Computed values

1. TaWNb₂P₄ in #38: PET-OMat-S (machine-learned potential) shear modulus (Hill average) 128.4 GPa, Young's modulus (Hill average) 316.3 GPa, Poisson's ratio (Hill average) 0.232, longitudinal speed of sound in a polycrystal 6.418 km/s, transverse speed of sound in a polycrystal 3.792 km/s, elastic Debye temperature 499.7 K
2. dicalcium germanate (Ca₂GeO₄) in #14: rigid-ion Morse (force field) volume 14.5 Å³/atom; vs expt.: Ca2GeO4 (Pnma): volume 14.46 Å³/atom (295 K, diffraction)